DFT results

Formula & Symmetry & System & Functional & Remark & Result & measured \\
\hline
LiNi(CO3)(SO4) & P21 & - & r²SCAN+U & - & largest sphere-integrated spin magnetisation 1.43 Bohr magnetons; min E(other magnetic orders) − min E(altermagnetic orders) -8.0 meV per magnetic atom & - \\
monoclinic AuSn₂Y₂ & C2/m & - & DFT-r2SCAN & - & Sn 5p PDOS per atom integrated over occupied states 3.0; occupied Sn 5p band center relative to the Fermi level -2.83 eV & - \\
rhombohedral Cl₆MgSrTl₂ & R3̄ & - & r²SCAN+rVV10 & - & Vzz at the Mg nucleus 0.077 ×10²¹ V/m²; asymmetry parameter of the electric field gradient at Mg 0.00; Mg quadrupolar coupling magnitude 0.370 MHz; Mg NQR frequency ν_NQR (highest line) 0.111 MHz; Vzz at the Cl nucleus 4.05 ×10²¹ V/m²; asymmetry parameter of the electric field gradient at Cl 0.12 & - \\
monoclinic CuSrZn₁₁ & C2/m & - & DFT-r2SCAN & - & N_4d(EF) of Sr in states/(eV·Sr atom) 0.87; N_3d(EF) of Cu in states/(eV·Cu atom) 0.087; N_3d(EF) of Zn in states/(eV·Zn atom) 0.008 & - \\
orthorhombic Ga₅Tb₃ & Pnma & - & DFT-r2SCAN & - & average Bader charge of Tb 1.42 e; average Bader charge of Ga -0.85 e & - \\
TiTa2S6 & C2/m & - & r²SCAN+rVV10 & - & Ti 3d PDOS per atom integrated over occupied states 2.7; occupied Ti 3d band center relative to the Fermi level -3.45 eV; Ta 5d PDOS per atom integrated over occupied states 3.7; S 3p PDOS per atom integrated over occupied states 4.5; occupied S 3p band center relative to the Fermi level -3.85 eV & - \\
rhombohedral O₃RuTl & R3̄ & 99Ru Mössbauer spectrum & r²SCAN+rVV10 & - & isomeric shift of ruthenium referred to Ru metal 0.00 mm/s; Ru quadrupole coupling constant 0.45 mm/s; Vzz at the Ru nucleus 5.83 ×10²¹ V/m²; asymmetry parameter of the electric field gradient at Ru 0.00 & - \\
tetragonal AlCu₂MnTe₄ & I4̄2m & - & r²SCAN+rVV10 & - & bulk modulus K 54 GPa & - \\
monoclinic ordered Sc₂Se₂.₅S₀.₅ & C2/m & - & DFT-r2SCAN & - & Vzz at the S nucleus -1.99 ×10²¹ V/m²; asymmetry parameter of the electric field gradient at S 0.32; S quadrupolar coupling magnitude 3.35 MHz; S NQR frequency ν_NQR (highest line) 1.70 MHz & - \\
tetragonal CsF₈I & P4/nmm & - & DFT-r2SCAN & - & I–F nearest-neighbor distance 1.91 Å; Cs–F nearest-neighbor distance 3.16 Å & - \\
Hf3Mn4Si4 & Immm & - & DFT-r2SCAN & - & total DOS at the Fermi energy calculated with SOC 0.40 per eV per atom; cohesive energy with SOC 5.12 eV atom⁻¹ & - \\
tetragonal AgAl₂Zr₂ & P4/mbm & - & DFT-r2SCAN & - & Vzz at the Zr nucleus -7.96 ×10²¹ V/m²; asymmetry parameter of the electric field gradient at Zr 0.01; Zr quadrupolar coupling magnitude 33.9 MHz; Zr NQR frequency ν_NQR (highest line) 10.2 MHz; Vzz at the Ag nucleus -2.22 ×10²¹ V/m²; asymmetry parameter of the electric field gradient at Ag 0.00 & - \\
LaPTe & P21/m & - & r²SCAN+rVV10 & - & atomic volume 27 Å3/atom & - \\
hexagonal As₂BNi₆ & P6̄2m & - & DFT-r2SCAN & - & imaginary part of the dielectric constant due to interband transitions at 0.5 eV 22; imaginary part of the dielectric constant due to interband transitions at 0.75 eV 33; imaginary part of the dielectric constant due to interband transitions at 1 eV 40; imaginary part of the dielectric constant due to interband transitions at 1.25 eV 36; imaginary part of the dielectric constant due to interband transitions at 1.5 eV 31; imaginary part of the dielectric constant due to interband transitions at 2 eV 29 & - \\
tetragonal AtBa₈P₅ & I4̄ & - & r²SCAN+rVV10 & - & Ba 5p PDOS per atom integrated over occupied states 6.0; DOS-weighted average of E − E_VBM over occupied Ba 5p states -13.07 eV; P 3p PDOS per atom integrated over occupied states 5.0; DOS-weighted average of E − E_VBM over occupied P 3p states -0.75 eV; At 6p PDOS per atom integrated over occupied states 5.7; DOS-weighted average of E − E_VBM over occupied At 6p states -3.99 eV & - \\
Sr3Pt4Zn4 & Immm & - & DFT-r2SCAN & - & Re(ε) at 633 nm -3.3; Im(ε) at 633 nm 16 & - \\
monoclinic F₅KPd & C2/c & - & DFT-r2SCAN & - & average Bader charge of K 0.92 e; average Bader charge of Pd 1.91 e; average Bader charge of F -0.57 e & - \\
orthorhombic ordered PdSn₀.₅Ge₀.₅ & Pmc2₁ & - & DFT-r2SCAN & - & C_abs/V of a small sphere in water (400–700 nm) 15 μm²/μm³; C_abs/V of a small sphere in water (700–1350 nm) 5.0 μm²/μm³ & - \\
monoclinic F₈HfMn₂ & C2/m & - & r²SCAN+U shifted to the HSE06 gap & - & photon energy at which the direct absorption coefficient reaches 1 μm⁻¹ 6.37 eV; calculated offset of the absorption onset above the band gap 0.56 eV; photon energy at which the direct absorption coefficient reaches 10 μm⁻¹ 7.71 eV; direct absorption coefficient at 589 nm 0.00 per μm; limiting efficiency of a 0.5-micrometre-thick solar cell based on the direct absorption spectrum 0.0 % & - \\
tetragonal LiMg₆O₈Sc & P4/mmm & - & DFT-HSE06 & - & calculated fundamental gap including spin–orbit effects 5.99 eV & - \\
cubic CoHfRuSn & F4̄3m & - & r²SCAN + SOC & - & magnetocrystalline anisotropy constant -0.63 MJ/m³; magnetocrystalline energy -0.25 meV per magnetic atom & - \\
hexagonal C₂GaIrV₄ & P6̄m2 & - & DFT-r2SCAN & - & DOS at the Fermi level 0.51 per eV per atom & - \\
tetragonal AgNaPo & P4/nmm & - & r²SCAN+rVV10 & - & E_above_hull 0.0 meV per atom; crystal binding energy relative to isolated atoms 2.74 eV atom⁻¹; mass per unit volume 7.05 g/cm^3; E_form (SOC) -0.430 eV atom⁻¹ & - \\
triclinic As₂Cd₃O₈ & P1̄ & - & DFT-r2SCAN & - & valence-band hole effective mass at an angle of 16° to the reciprocal axis c* 2.1 m_0; hole mass mh at 14° off the b-axis 3.1 m_0; hole effective mass at 19° from the normal to the bc plane 9.0 m_0 & - \\
triclinic Ag(C₆H₆N₄)(PF₆) & P1̄ & - & r²SCAN+rVV10 & - & atomic volume 11 Å3/atom & volume = 11.32 Å³/atom (298 K, diffraction) \\
hexagonal Se₂Ta & P6₃mc & - & r²SCAN+rVV10 & - & Ta–Se nearest-neighbor distance 2.59 Å & - \\
rhombohedral Ca₃O₆Te & R3 & - & DFT-r2SCAN & - & Bader volume averaged over Ca sites 12.0 Å³; Bader volume averaged over Te sites 8.5 Å³; Bader volume averaged over O sites 14.9 Å³ & - \\
trigonal Ba₂Ga₆Ir & P3̄m1 & - & DFT-r2SCAN & elastically unstable & mass per unit volume 6.85 g/cm^3 & - \\
rhombohedral Co₃MgSi₇ & R3̄c & - & DFT-r2SCAN & - & Co–Si nearest-neighbor distance 2.30 Å; Mg–Co nearest-neighbor distance 2.89 Å & - \\
Nd3AlC & Pm-3m & - & DFT-r2SCAN & - & Nd 5d PDOS per atom integrated over occupied states 2.0; occupied Nd 5d band center relative to the Fermi level -1.53 eV; Al 3p PDOS per atom integrated over occupied states 2.5; occupied Al 3p band center relative to the Fermi level -0.85 eV; C 2p PDOS per atom integrated over occupied states 3.1; occupied C 2p band center relative to the Fermi level -1.73 eV & - \\
orthorhombic Ba₂CeNiO₅ & Cmc2₁ & - & r²SCAN+U shifted to the HSE06 gap & - & photon energy at which the direct absorption coefficient reaches 1 μm⁻¹ 3.51 eV; calculated offset of the absorption onset above the band gap 0.48 eV; photon energy at which the direct absorption coefficient reaches 10 μm⁻¹ 4.18 eV; direct absorption coefficient at 589 nm 0.00 per μm; limiting efficiency of a 0.5-micrometre-thick solar cell based on the direct absorption spectrum 2.3 % & - \\
rhombohedral Ag₆Ga₃Zn₂ & R3̄m & - & DFT-r2SCAN & - & width of the hyperbolic region 0.00 eV; mean interband ε″ (800–2500 nm) 57 & - \\